Calculated properties

* orthorhombic perovskite barium metatitanate: PBEsol unit-cell edge length a 3.961 Å, b 5.684 Å, c lattice constant 5.707 Å, mass per unit volume 6.028 g/cc, average nearest-neighbor distance 2.071 Å, minimum first-shell distance around O 1.867 Å; vs expt.: a = 3.99, b = 5.669, c = 5.682 Å (diffraction, on the paper's own axes); BaTiO3 (tetragonal, P4mm): density = 5.9988 g/cm³ (single crystal, 298 K)
* PtNi3GeSi3 (Pm), +1% biaxial strain in the (010) plane: PBE unit-cell edge length a 5.396 Å, b 3.405 Å, c lattice constant 5.895 Å, mass per unit volume 8.097 g/cc, average nearest-neighbor distance 2.350 Å, minimum first-shell distance around Pt 2.391 Å
* MoReTe4 (P-6m2): rev-vdW-DF2 unit-cell edge length a 3.592 Å, c lattice constant 13.71 Å, mass per unit volume 8.593 g/cc, average nearest-neighbor distance 2.718 Å
* Ag7VO6 (silver vanadium oxide) (R3, #146): PBE+U unit-cell edge length a 6.606 Å, c lattice constant 17.49 Å
* MgCdZnO3 (magnesium cadmium zinc oxide) (P3m1, #156), -1% (11-20) biaxial strain: PBEsol unit-cell edge length a 3.083 Å, c lattice constant 7.627 Å, mass per unit volume 6.553 g/cc, average nearest-neighbor distance 2.144 Å, minimum first-shell distance around O 2.101 Å, longest O bond length in the first coordination shell 2.327 Å
* PdCuSn8 (C222), -1.2% uniaxial strain along [100]: PBE unit-cell edge length a 6.418 Å, b 11.89 Å, c lattice constant 6.474 Å, mass per unit volume 7.523 g/cc, average nearest-neighbor distance 2.807 Å, minimum first-shell distance around Cu 2.798 Å
* Ru-Co compound RuCo5 (P2/m, #10), +0.5% [010] uniaxial strain: PBE unit-cell edge length a 4.388 Å, b 2.542 Å, c lattice constant 6.185 Å, mass per unit volume 9.529 g/cc, average nearest-neighbor distance 2.491 Å, minimum first-shell distance around Co 2.465 Å
* CdZn3B (P6/mmm), at 6 GPa: PBE unit-cell edge length a 5.404 Å, c lattice constant 5.638 Å, mass per unit volume 7.438 g/cc, average nearest-neighbor distance 2.312 Å, average Cd-site bond length (first coordination sphere) 3.035 Å
* YW6P4Cl4 (P-1, #2): PBE unit-cell edge length a 6.548 Å, b 6.565 Å, c lattice constant 6.594 Å, mass per unit volume 8.573 g/cc, average nearest-neighbor distance 2.487 Å, minimum first-shell distance around W 2.448 Å
* Ni2GeSi (P21/m, #11), +2% (001) biaxial strain: PBEsol unit-cell edge length a 5.343 Å, b 3.440 Å, c lattice constant 11.03 Å, mass per unit volume 7.146 g/cc, average nearest-neighbor distance 2.306 Å, minimum first-shell distance around Ni 2.276 Å
* 2H-silver cobaltite, +1.5% (0001) biaxial strain: PBEsol unit-cell edge length a 2.885 Å, c lattice constant 12.13 Å, mass per unit volume 7.550 g/cc, average nearest-neighbor distance 1.956 Å, minimum first-shell distance around Co 1.907 Å, longest Co bond length in the first coordination shell 1.907 Å
* δ-molybdenum mononitride (P63mc, #186), -2% (0001) biaxial strain: PBE unit-cell edge length a 5.629 Å, c lattice constant 5.728 Å, mass per unit volume 9.294 g/cc, average nearest-neighbor distance 2.137 Å, minimum first-shell distance around Mo 2.120 Å, longest Mo bond length in the first coordination shell 2.214 Å; vs expt.: unstrained MoN (hexagonal): density = 9.18 g/cm³ (theoretical (full) density); unstrained MoN (hexagonal, N superlattice, P63mc): a = 5.725, c = 5.608 Å
* Cu-Ga-Al compound CuGaAl (Pmmm, #47): PBEsol unit-cell edge length a 2.885 Å, b 4.066 Å, c lattice constant 4.102 Å, mass per unit volume 5.530 g/cc, average nearest-neighbor distance 2.498 Å
* In4AlAs2Sb3 (Cm, #8): PBEsol unit-cell edge length a 14.68 Å, b 4.452 Å, c lattice constant 10.86 Å, mass per unit volume 5.392 g/cc, average nearest-neighbor distance 2.630 Å, lattice angle β of the conventional cell 119.7 deg
* Na9Ga4 (Cmcm), -3% biaxial strain in the (001) plane: r2SCAN unit-cell edge length a 5.180 Å, b 8.976 Å, c lattice constant 27.46 Å, mass per unit volume 2.527 g/cc, average nearest-neighbor distance 2.897 Å, minimum first-shell distance around Ga 2.399 Å
* LaYGa2O6 (lanthanum yttrium gallium oxide) (P4/mmm, #123), pressure: 6 GPa: PBE unit-cell edge length a 5.429 Å, c lattice constant 3.830 Å, mass per unit volume 6.813 g/cc, average nearest-neighbor distance 2.074 Å, minimum first-shell distance around Ga 1.915 Å, longest Ga bond length in the first coordination shell 1.920 Å
* In3P2As (P3m1, #156): PBE unit-cell edge length a 4.266 Å, c lattice constant 10.46 Å, mass per unit volume 4.849 g/cc, average nearest-neighbor distance 2.596 Å
* B20 cobalt monogermanide: PBEsol unit-cell edge length a 4.575 Å, mass per unit volume 9.123 g/cc, average nearest-neighbor distance 2.366 Å, shortest Co–X distance (X any atom) 2.366 Å; vs expt.: a = 4.637 Å (FeSi type (B20)); CoGe (Ni3Sn4 type, C2/m): density = 8.24 g/cm³ (pycnometric)
* AuSi4 (gold silicide) (Ccce, #68), pressure: 5 GPa: PBEsol unit-cell edge length a 5.525 Å, b 9.981 Å, c lattice constant 5.566 Å, mass per unit volume 6.693 g/cc, average nearest-neighbor distance 2.416 Å, minimum first-shell distance around Si 2.385 Å
* Ba2HfTiO6 (barium hafnium titanium oxide) (Pmm2, #25): PBEsol unit-cell edge length a 4.079 Å, b 8.068 Å, c lattice constant 4.129 Å, mass per unit volume 7.296 g/cc, average nearest-neighbor distance 2.130 Å
* CdZn2O3 (cadmium zinc oxide) (Cm, #8): PBE unit-cell edge length a 12.55 Å, b 3.386 Å, c lattice constant 8.111 Å, mass per unit volume 5.819 g/cc, average nearest-neighbor distance 2.033 Å, lattice angle β of the conventional cell 105.3 deg
* W2Mo2SSe7 (Cm, #8): PBE+D3(BJ) unit-cell edge length a 26.02 Å, b 3.261 Å, c lattice constant 5.647 Å, mass per unit volume 8.123 g/cc, average nearest-neighbor distance 2.498 Å, lattice angle β of the conventional cell 102.5 deg
* Ru3PtNi3Ge4 (ruthenium platinum nickel germanide) (P3m1, #156), -0.75% (0001) biaxial strain: PBEsol unit-cell edge length a 3.979 Å, c lattice constant 10.93 Å, mass per unit volume 10.69 g/cc, average nearest-neighbor distance 2.408 Å, minimum first-shell distance around Ge 2.299 Å, longest Ge bond length in the first coordination shell 2.816 Å
* SnGeO4 (P21/c, #14), +1.5% (100) biaxial strain: PBE unit-cell edge length a 5.515 Å, b 4.764 Å, c lattice constant 5.639 Å, mass per unit volume 6.226 g/cc, average nearest-neighbor distance 1.939 Å, minimum first-shell distance around Ge 1.881 Å